1. tetragonal MgHg2 (001) (I4/mmm), 8.8 Å slab: DFT-PBEsol (remark: doubtful) DOS within ~0.2 eV of EF 0.453 states/eV per atom
2. CuAu-ordered Ga2SbAs: PET-OMat-S (machine-learned potential) atomic volume 26.9 Å³ per atom
3. 4H-SiC, neutral native Si interstitial, C-rich case, periodic cell with 32 atoms: DFT-PBEsol (remark: doubtful: it includes the strain energy of another functional's geometry) E_form 9.57 eV
4. β-InSe (P63/mmc), two-dimensional structure, 1 ML: PBE+D3 computed minimum vertical band gap 1.671 eV [experiment: bulk InSe (P63/mmc): band gap = 1.27 eV (300 K, optical absorption)]
5. orthorhombic ZrSi3O8 (010) (Cmmm), 9.5 Å slab: DFT-PBE ionization potential 6.62 eV
6. gamma-ZrH (101), 8.2 Å slab: DFT-PBEsol DOS within ~0.2 eV of EF 0.870 states/eV per atom
7. Hf2CSn MAX phase, substitutional S impurity at the C site, 1-in-8 replacement: DFT (LDA) (remark: doubtful) DOS within ~0.4 eV of EF 0.316 states/eV per atom
8. monoclinic InAlGaBP4 (Pm), substitutional Cd impurity at the In site, 1-in-4 replacement: DFT-PBE lattice parameter a 6.638 Å, lattice parameter b 3.741 Å, unit-cell parameter c 6.670 Å, mean dopant-site bond length (CN = 4) 2.468 Å, per-atom volume change ΔV/V0 -0.793 %
9. Hf2Zr2TiN5 (R3m): r²SCAN+rVV10 DOS within ~0.4 eV of EF 0.319 states/eV per atom
10. monoclinic Mg2CdIn2SiO8 (Cm): DFT-PBE density 5.233 g/cc, mean nearest-neighbour distance 1.949 Å, lattice parameter a 17.50 Å, lattice parameter b 3.330 Å, unit-cell parameter c 5.998 Å, ∠(a, c) of the conventional cell 96.90 degrees
11. monoclinic LaBO3 (010), 10.3 Å slab: DFT (LDA) electron affinity 3.04 eV
12. rhombohedral PbMgSe2 (11-20) (R-3m), 4.1 Å slab: HSE06@PBE computed energy band gap 3.01 eV
13. rhombohedral Si4CGe3 (R3m), neutral Si vacancy (site 1 of 4), relative to the pure elements, supercell of 32 atoms: DFT (LDA) (remark: doubtful: it includes the strain energy of another functional's geometry) E_form 2.28 eV
14. ScAlN2 (C2/m): mBJ computed energy band gap 1.83 eV
15. rhombohedral TiAlO3 (11-20) (R-3), 9.9 Å slab: SevenNet-0 (machine-learned potential) surface energy γ 1.23 J/m^2
16. Ag (111), 7.2 Å slab: SCAN vacuum work function 4.52 eV [experiment: work function = 4.42 eV (single crystal, (111) face)]
17. ZrPtSe2Te2, two-dimensional structure: DFT-PBEsol (remark: doubtful) ionization potential 4.71 eV
18. tetragonal SrCu2S2 (I4/mmm): DFT-r2SCAN computed max. energy gap near EF 1.263 eV, computed HOMO-LUMO energy gap ΔEHL 1.263 eV
19. bcc Au (110), 6.9 Å slab: optB88-vdW vacuum work function 5.34 eV [experiment: Au (fcc, Fm-3m): work function = 5.37 eV ((110) face)]
20. WGeSi, thin (100)-oriented layer, slab thickness of about 8 Å: DFT-PBE vacuum work function 4.82 eV
21. NbMo2 (Fmmm), (100) surface, 6.4 Å film: PET-OMAD-S (machine-learned potential) surface energy γ 3.30 J/m^2
22. cubic ZrOs (110) (Pm-3m), 11.6 Å slab: DFT-r2SCAN surface energy γ 2.57 J/m^2
23. orthorhombic PtSi (Pnma), (100) surface, 8.4 Å film: DFT-PBE (remark: doubtful: it includes the strain energy of another functional's geometry) surface energy γ 1.49 J/m^2
24. Si2AsP (Cm), sheet, 2 layers: PET-OMat-S+D3(BJ) (machine-learned potential) cleavage energy Ecl 0.31 J/m^2
25. TiSnS2Se2 (C2/m), sheet, 1 layer: PBE+D3(BJ) cleavage energy Ecl 0.38 J/m^2
26. trigonal Ta2VC3 (10-10) (P-3m1), 10.8 Å slab: DFT-PBE surface energy γ 3.19 J/m^2
27. hexagonal CoFe (11-20) (P-6m2), 8.6 Å slab: MACE-MPA-0 (machine-learned potential) surface energy γ 2.34 J/m^2
28. rhombohedral PbCdTe2 (R3m), two-dimensional structure, 1 ML: DFT (LDA) (remark: doubtful) electron affinity 4.44 eV
29. hexagonal ZrN (10-10) (P63/mmc), 11.1 Å slab: DFT-PBEsol (remark: doubtful: it includes the strain energy of another functional's geometry) surface energy γ 2.50 J/m^2
30. AlN: HSE06@PBE computed max. energy gap near EF 5.622 eV, computed HOMO-LUMO energy gap ΔEHL 5.622 eV [experiment: band gap = 6.2 eV (adamantine, 300 K)]
31. GeAsSe, neutral Ge vacancy (site 1 of 2) in a sheet, 24-atom supercell: DFT-PBEsol separation of the outermost nuclei along the surface normal 3.618 Å, mean outward NN displacement Δr around the defect -0.577 Å, max. displacement of host atoms 0.909 Å
32. hexagonal NbSSe (P63mc), two-dimensional structure, 4-layer-thick film: PBE+D3(BJ) (remark: doubtful) vacuum work function 5.86 eV